DFT results

| formula | symmetry | theory | bulk modulus [GPa] | measured |
|---|---|---|---|---|
| wurtzite InSb | P63mc | PBE | 37 | InSb (F-43m): bulk modulus 46.6 GPa (300 K, from measured elastic constants) |